First-principles data

[RPBE] Zn2Mn5Si (114) surface [I4/mmm, tetragonal], slab: large: H adsorption energy (RPBE) = -0.74 eV, N adsorption energy (RPBE) = -0.79 eV, ΔE_H* − ΔE_N* (RPBE) = 0.05 eV
[r2SCAN meta-GGA] ZrK2Ge2O7 [C2/c, monoclinic]: magnetic moment = 0.00 μB per atom
[DD-r²SCANH with spin-orbit coupling] PbTeO3 [P21/m]: calculated Eg = 3.66 eV
[r²SCAN+rVV10] InEu3 [P63/mmc, hexagonal]: bulk modulus K = 27 GPa
[r2SCAN meta-GGA] HfTi7Nb8C16 [P-1]: formation enthalpy = -0.84 eV/atom
[r²SCAN+rVV10] SnZnF6 [R-3, rhombohedral]: bulk modulus K = 37 GPa
[r²SCANh] Ti4ZnN3 [P63/mmc, hexagonal]: formation enthalpy = -1.56 eV/atom
[r²SCAN with spin-orbit coupling, by independent particles and with the shift to HSE06's gap, at long wavelengths] BiZn2VO6 [P-1], gap: HSE06, wavelength: 589, thickness: 500: static refractive index (independent-particle approximation with spin-orbit coupling) = 2.15, long-wavelength birefringence in the independent-particle approximation with spin-orbit coupling = 0.058
[r2SCAN meta-GGA] PtTi3N [Cmcm, orthorhombic]: area-weighted mean surface energy from the Wulff construction = 2.148 J/m2, relative area of the most exposed facet family in the Wulff construction = 41 %, flatness of the Wulff construction = 1.04, Wulff shape elongation = 1.05, Wadell sphericity of the Wulff polyhedron = 0.93, ΔEf (5 nm particle) = -1.082 eV/atom
[an optimally tuned hybrid (PBE-based)] CdCuAgSiS4 [Pc, monoclinic]: tuned short-range exact-exchange mixing parameter = 29.5 %, spread Ω of the Wannier function used in the optimal tuning = 2.17 Å²
[an estimate of Ce³⁺'s light (r²SCAN+U ΔSCF and a learned potential's force constants, scaled to measurement)] La2Si3O9 [P63/m, hexagonal]: est. Ce(III) 5d-to-4f transition energy in emission = 2.68 eV
[r2SCAN meta-GGA] Ti3Sc2Ge4 (11-3) surface [P21/c, monoclinic]: surface formation energy = 1.67 J/m2